formula; space group; functional; remark; result; experimental value
monoclinic RbAcPtO3; C2/m; r2SCAN; -; "theoretical lowest direct bandgap 1.47 eV; theoretical Eg^SOC 0.80 eV"; -
PbCuVO4(OH); Pnma; HSE06; -; "theoretical lowest direct bandgap 3.69 eV; theoretical Eg^SOC 3.67 eV"; -
monoclinic NaSr2YSe4; P2/m; r2SCAN+rVV10; -; theoretical lowest direct bandgap 1.68 eV; -
triclinic KAsBrF3; P-1; HSE06; -; "theoretical lowest direct bandgap 5.20 eV; theoretical Eg^SOC 5.04 eV"; -
tetragonal CaEu2AsBr3; P4/mmm; HSE06; -; theoretical lowest direct bandgap 0.91 eV; -
triclinic C22H22CoN8O6S2; P-1; HSE06; -; theoretical lowest direct bandgap 3.60 eV; -
Mg9Ge5; R-3; r2SCAN; -; theoretical lowest direct bandgap 0.63 eV; -
tetragonal RbCuO; I4/mmm; HSE06; -; "theoretical lowest direct bandgap 2.75 eV; theoretical Eg^SOC 2.75 eV"; -
monoclinic Y2O3; P21/m; HSE06; -; "theoretical lowest direct bandgap 4.34 eV; theoretical Eg^SOC 4.34 eV"; "Y2O3 (bixbyite, Ia-3): band gap = 5.5 eV; Y2O3 (cubic, Ia-3): band gap = 5.6 eV"
Ba2TiSnO6; Fm-3m; HSE06; -; "theoretical lowest direct bandgap 4.54 eV; theoretical Eg^SOC 4.48 eV; theoretical smallest direct gap including spin–orbit coupling (SOC) 4.54 eV"; -
Ca3Co2O7; Cc; HSE06; -; theoretical lowest direct bandgap 1.34 eV; -
tetragonal CsRbHg2F8; I-4; HSE06; -; "theoretical lowest direct bandgap 2.15 eV; theoretical Eg^SOC 2.08 eV"; -
SrCuScSeS2; Cmcm; HSE06; -; "theoretical lowest direct bandgap 1.87 eV; theoretical Eg^SOC 1.70 eV"; -
monoclinic Na3Mg2SbS6; C2/m; r2SCAN; -; "theoretical lowest direct bandgap 1.51 eV; theoretical Eg^SOC 1.44 eV"; -
monoclinic Li2UGeSe4; P2/m; HSE06; -; theoretical lowest direct bandgap 1.60 eV; -
monoclinic SrGe3Cl8; Cm; HSE06; -; "theoretical lowest direct bandgap 3.29 eV; theoretical Eg^SOC 3.23 eV"; -
C11H12ClNO4; P-1; HSE06; -; "theoretical lowest direct bandgap 3.22 eV; theoretical Eg^SOC 3.20 eV"; -
tetragonal RaWO4; I41/a; HSE06; -; "theoretical lowest direct bandgap 6.43 eV; theoretical Eg^SOC 6.36 eV; theoretical smallest direct gap including spin–orbit coupling (SOC) 6.36 eV"; -
trigonal NaLiMnSe2; P3m1; HSE06; -; theoretical lowest direct bandgap 3.13 eV; -
orthorhombic Ba3VBS7; Pnma; HSE06; -; "theoretical lowest direct bandgap 2.26 eV; theoretical Eg^SOC 2.24 eV"; -
Rb3TaH8; C2/c; HSE06; -; "theoretical lowest direct bandgap 3.67 eV; theoretical Eg^SOC 3.64 eV; theoretical smallest direct gap including spin–orbit coupling (SOC) 3.64 eV"; -
Ba3HoPu2O9; P-3m1; HSE06; 4f levels left out; theoretical lowest direct bandgap 1.61 eV; -
trigonal Pm2GeI2; P-3m1; HSE06; 4f levels left out; theoretical lowest direct bandgap 0.72 eV; -
monoclinic Cr2F5; C2/c; GW (G0W0@r2SCAN); -; "theoretical lowest direct bandgap 3.24 eV; theoretical Eg^SOC 3.24 eV; Z_VBM 0.67; Z(CBM) 0.70"; -
rhombohedral Ba3Ir2O9; R-3c; HSE06; -; theoretical lowest direct bandgap 2.35 eV; -
tetragonal Ba2CrTiO6; I4/mmm; HSE06; -; theoretical lowest direct bandgap 1.37 eV; -
tetragonal SrBe2N2; I4/mcm; GW (G0W0@r2SCAN); -; "theoretical lowest direct bandgap 3.73 eV; Z_VBM 0.77; Z(CBM) 0.83; theoretical Eg^SOC 3.58 eV; theoretical smallest direct gap including spin–orbit coupling (SOC) 3.74 eV"; -
triclinic MoO(PO4); P-1; HSE06; -; theoretical lowest direct bandgap 2.32 eV; -
tetragonal Mg3UN4; I4/mmm; HSE06; -; "theoretical lowest direct bandgap 2.88 eV; theoretical Eg^SOC 2.22 eV; theoretical smallest direct gap including spin–orbit coupling (SOC) 2.75 eV"; -
triclinic C16H20N2O2; P1; HSE06; -; "theoretical lowest direct bandgap 5.46 eV; theoretical Eg^SOC 5.44 eV"; -
triclinic Eu2SiO4(CO3); P-1; HSE06; -; theoretical lowest direct bandgap 2.93 eV; -
monoclinic Sn2SiS4; P21/m; HSE06; -; "theoretical lowest direct bandgap 2.43 eV; theoretical Eg^SOC 1.95 eV; theoretical smallest direct gap including spin–orbit coupling (SOC) 2.39 eV"; Sn2SiS4 (monoclinic, P21/c): band gap = 2.0 eV